crystal	space group	lab value	theory	atomic volume [A^3/atom]
FeTaTe3	P21/m	FeTaTe3 (P21): volume 25.28 Å³/atom (diffraction)	r²SCAN+rVV10	27
CsLiSn2S5	P1, No. 1	-	r²SCAN	29